With DFT (PBEsol), we obtain for InB3P4 (P-43m) (remark: doubtful) a Vickers hardness (empirical estimate) of 10.76 GPa, a longitudinal speed of sound in a polycrystal of 7.561 km/s, a transverse speed of sound in a polycrystal of 4.300 km/s and an elastic Debye temperature of 582.2 K.

Calculations on ordered Si$_{0.875}$Ge$_{0.125}$ (P$\bar{4}$3m, No. 215) with PET-OMat-S (machine-learned potential) yield a Vickers hardness (empirical estimate) of 8.885 GPa, a longitudinal speed of sound in a polycrystal of 7.765 km/s, a transverse speed of sound in a polycrystal of 4.676 km/s and an elastic Debye temperature of 560.1 K.

Calculations on zinc-blende GaSb with vdW-DF2 yield a Vickers hardness (empirical estimate) of 3.042 GPa, a longitudinal speed of sound in a polycrystal of 3.475 km/s, a transverse speed of sound in a polycrystal of 2.069 km/s and an elastic Debye temperature of 210.9 K. Measurements on GaSb (F-43m) find a Knoop hardness of 4.41 GPa (300 K), a longitudinal speed of sound of 4.26 km/s (298 K), a transverse speed of sound of 2.52 km/s and a Debye temperature of 266 K (referred to 0 K).

Calculations on cubic BAs (F-43m) with MACE-MPA-0 (machine-learned potential) yield a Vickers hardness (empirical estimate) of 11.92 GPa, a longitudinal speed of sound in a polycrystal of 7.366 km/s, a transverse speed of sound in a polycrystal of 3.923 km/s and an elastic Debye temperature of 543.0 K. Experiment gives it a Knoop hardness of 19 GPa and a Debye temperature of 800 K (zincblende).

Calculations on zinc-blende AlP (F$\bar{4}$3m, No. 216) with PET-OMAD-S (machine-learned potential) yield a Vickers hardness (empirical estimate) of 6.489 GPa, a longitudinal speed of sound in a polycrystal of 7.721 km/s, a transverse speed of sound in a polycrystal of 4.275 km/s and an elastic Debye temperature of 518.4 K. Experiment gives it a Knoop hardness of 500 kgf/mm² (zincblende, 300 K) and a Debye temperature of 687 K (300 K).

With PET-OMAD-S (machine-learned potential), we obtain for ordered Sn$_{0.75}$Si$_{0.25}$C (P$\bar{4}$3m, No. 215) a Vickers hardness (empirical estimate) of 13.29 GPa, a longitudinal speed of sound in a polycrystal of 6.505 km/s, a transverse speed of sound in a polycrystal of 3.749 km/s and an elastic Debye temperature of 510.3 K.

Calculations on ordered GaSb$_{0.25}$As$_{0.75}$ (P$\bar{4}$3m, No. 215) with PBE+D3 (remark: doubtful: the k-mesh, or the interpolation on it, may be too coarse) yield a Vickers hardness (empirical estimate) of 4.276 GPa, a longitudinal speed of sound in a polycrystal of 4.265 km/s, a transverse speed of sound in a polycrystal of 2.336 km/s and an elastic Debye temperature of 265.1 K.

Calculations on B3 AlAs with PET-MAD-S 1.6 (machine-learned potential) yield a Vickers hardness (empirical estimate) of 6.041 GPa, a longitudinal speed of sound in a polycrystal of 5.737 km/s, a transverse speed of sound in a polycrystal of 3.292 km/s and an elastic Debye temperature of 383.3 K. When it is measured, the microindentation hardness is 5 GPa (sphalerite, 50 g load), the longitudinal speed of sound is 5.7 km/s (approximate, derived from GaAs/AlAs superlattice line frequencies with elastic model, along growth axis, Raman folded acoustic phonons) and the Debye temperature is 417 K (cubic, 300 K).